## Ti2Ir5GaB2 (P4/mbm, No. 127)
DFT-r2SCAN results
volume: 13 Å³ per atom

## washing soda (Na2CO3·10H2O)
r²SCAN+rVV10 results
volume: 8 Å³ per atom
measured: volume = 8.81 Å³/atom (diffraction)

## ErMnO3 (Pnma, No. 62)
r²SCAN+U results
volume: 11 Å³ per atom
measured: ErMnO3 (P63cm): volume = 12.32 Å³/atom (293 K, diffraction)

## Cu6AuZn2 (C2/m)
DFT-r2SCAN results
volume: 13 Å³ per atom

## Sc3HfPd4 (R-3m, No. 166)
DFT-r2SCAN results
volume: 18 Å³ per atom

## NbPdAl (Cmcm, No. 63)
DFT-r2SCAN results
volume: 16 Å³ per atom

## K3Sr2UTe6 (C2/m, No. 12)
r²SCAN+rVV10 results
volume: 38 Å³ per atom

## Li3Ca2MoO6 (C2/m, No. 12)
r²SCAN+U results
volume: 11 Å³ per atom

## ordered Cs1.5Rb0.5CoCl4 (P-3m1, No. 164)
r²SCAN+U+rVV10 results
volume: 34 Å³ per atom

## Ba3Au4Zn2Al2 (P-3m1, No. 164)
DFT-r2SCAN results
volume: 27 Å³ per atom

## Ba4Pt9In13 (P-6m2, No. 187)
DFT-r2SCAN results
volume: 23 Å³ per atom

## Hf2Sb2S7 (Imm2, No. 44)
r²SCAN+rVV10 results
volume: 25 Å³ per atom

## Ta4Nb2W3 (P-3m1, No. 164)
DFT-r2SCAN results
volume: 17 Å³ per atom

## Ni7GeSb2P2 (I4/mmm, No. 139)
DFT-r2SCAN results
volume: 14 Å³ per atom

## RbTl2VF6 (P21/c, No. 14)
r²SCAN+U results
volume: 19 Å³ per atom

## Sr2Sc4As3O2 (I4/mmm, No. 139)
DFT-r2SCAN results
volume: 20 Å³ per atom

## Fe3Zn (Cmmm, No. 65)
DFT-r2SCAN results
volume: 12 Å³ per atom

## Sr2CaAl2As4 (C2/m, No. 12)
r²SCAN+rVV10 results
volume: 25 Å³ per atom

## Sc4Ni2RhZn (R-3m)
DFT-r2SCAN results
volume: 17 Å³ per atom

## Cs2Se3S2 (C2/m, No. 12)
r²SCAN+rVV10 results
volume: 35 Å³ per atom

## TaAsPCl13 (Cmc21, No. 36)
r²SCAN+rVV10 results
volume: 28 Å³ per atom

## Th2Cu4GaSi3 (P-4m2, No. 115)
DFT-r2SCAN results
volume: 17 Å³ per atom

## Nb4C2SbP (P-6m2, No. 187)
DFT-r2SCAN results
volume: 15 Å³ per atom

## PdAg4Au5 (P4/mmm, No. 123)
DFT-r2SCAN results
volume: 17 Å³ per atom

## CaPuCl6 (R-3, No. 148)
r²SCAN+U results
volume: 29 Å³ per atom

## K2NaPuBr6 (P21/c)
r²SCAN+rVV10 results
volume: 33 Å³ per atom

## Pd2Cu (I4/mmm)
DFT-r2SCAN results
volume: 14 Å³ per atom

## Y2Ti4Ga3C3 (C2/c, No. 15)
DFT-r2SCAN results
volume: 15 Å³ per atom

## K2Na2NpO4 (C2/m, No. 12)
DFT-r2SCAN results
volume: 18 Å³ per atom

## KNa3Au2Sb2 (Pm)
r²SCAN+rVV10 results
volume: 27 Å³ per atom

## TiFe4In (F-43m, No. 216)
DFT-r2SCAN results
volume: 14 Å³ per atom

## Zr2RhZn (P4/mmm)
DFT-r2SCAN results
volume: 18 Å³ per atom